DFT results

With rSCAN, we obtain for a 2D slab of In3Se2S (biaxial strain ε∥ = +0.5%) (remark: doubtful) an electron affinity of 4.5 eV.
With PBEsol, we obtain for orthorhombic GaAl2AsSb2 (No. 44) a lowest optical phonon at the zone centre (negative if imaginary) of 60.92 cm⁻¹.
Calculations on tetragonal NbTiN2 (No. 123) with PBEsol yield a volume of 10 Å³/atom.
With LDA, we obtain for hexagonal BiTaSe4 (No. 187) a density of states within about 0.2 eV of the Fermi level of 0.718 states/eV per atom.
Calculations on hexagonal BP (No. 187) ((0001) biaxial strain, ε = +1%) with rev-vdW-DF2 yield a volume of 16 Å³/atom. As measured, unstrained BP (F-43m) has a volume of 11.77 Å³/atom (diffraction).
Calculations on IrPtO4 (Pmmm) (-1% biaxial strain in the (001) plane) with PBE yield a density of states within about 0.4 eV of the Fermi level of 0.495 states/eV per atom, an energy relative to the unstrained cell of 4.345 meV/atom and a mean in-plane stress, positive in tension of -6.165 GPa.
Calculations on orthorhombic Ga3AlAs4 (No. 25) (in the Ga3AlP4 lattice) with HSE06@PBE yield a calculated band gap of 1.8 eV. As measured, Ga0.75Al0.25As (alloy, F-43m) has a band gap of 1.81 eV (film, 300 K, direct, reflectivity).
With PET-MAD-S 1.6 (machine-learned potential), we obtain for tetragonal AuSn2 (No. 139) (-3.6% (001) biaxial strain, out-of-plane dimension fixed) an energy relative to the unstrained cell of 22.72 meV/atom and a mean in-plane stress, positive in tension of -4.848 GPa.
With revPBE, we obtain for orthorhombic WVC2 (No. 25) ((100) biaxial strain, ε = -1.5%) a density of states within about 0.2 eV of the Fermi level of 0.736 states/eV per atom, a mean Fermi velocity of 3.006 10⁵ m/s, an energy relative to the unstrained cell of 9.533 meV/atom and a mean in-plane stress, positive in tension of -10.51 GPa.
With r2SCAN, we obtain for monoclinic In2GaAlP4 (No. 8) a hole mass (harmonic mean over directions) of 0.241 m_e.
Calculations on ZrCo4Al8 (I4/mmm) with PBE yield a volume of 14 Å³/atom.
With SevenNet-0 (machine-learned potential), we obtain for orthorhombic BaCaSi4 (No. 20) ((010) biaxial strain, ε = +0.75%) a volume of 24 Å³/atom.
With PBE, we obtain for orthorhombic V2TaNbO8 (No. 71) (+1.6% [001] uniaxial strain, lateral dimensions fixed) a mean distance to the nearest neighbour of 2.002 Å, a shortest distance from V to its first shell of neighbours of 1.988 Å and a longest distance from V to its first shell of neighbours of 2.080 Å.
With PBEsol, we obtain for trigonal InGa2N3 (No. 156) a bulk modulus of 163 GPa.
Calculations on orthorhombic TaNb5N6 (No. 44) with SevenNet-0 (machine-learned potential) (remark: without LO-TO splitting) yield a highest zone-center phonon frequency of 588 cm-1.
Calculations on tetragonal WO3 (No. 129) (pressurized to 8 GPa) with HSE06@PBE yield a calculated band gap of 2.2 eV. Experiment gives WO3 (P21/c) at ambient pressure a band gap of 2.76 eV.
Calculations on a sheet of NbS2 with GFN1-xTB (tight binding) yield a lowest optical phonon at the zone centre (negative if imaginary) of 187.3 cm⁻¹.
Calculations on Pt2PdNiSi4 (Pm) (+2% uniaxial strain along [001]) with PBE yield a lattice constant a of 5.492 Å, a lattice constant b of 3.507 Å, a lattice constant c of 6.075 Å, a density of 9.475 g/cm³, a mean distance to the nearest neighbour of 2.401 Å and a shortest distance from Ni to its first shell of neighbours of 2.371 Å.
With WC, we obtain for trigonal Pd5NiTe6 (No. 164) (in the Cr5NiTe6 lattice) a calculated band gap of 0.0 eV.
Calculations on orthorhombic TiW (No. 65) with PBE yield a longest distance from Ti to its first shell of neighbours of 2.771 Å.
With PBEsol, we obtain for GeSi3O8 (P321) (P321 order with 12% unlike pairs) an energy relative to the P3 order of -4.592 meV/atom.
With PBEsol, we obtain for β′-AgZn a density of 9.534 g/cm³, a mean distance to the nearest neighbour of 2.696 Å, a lattice constant a of 3.113 Å and a mean distance from the Ag site to its 8 nearest neighbours of 2.696 Å. Experiment gives it a = 3.156 Å (CsCl type).
Calculations on tetragonal SnGeSi14 (No. 111) (ε_[001] = +4.5%, uniaxial) with HSE06@PBE yield a calculated band gap of 0.7 eV.
Calculations on tetragonal YNbSi4 (No. 139) with PBEsol yield a formation energy of -0.2 eV/atom.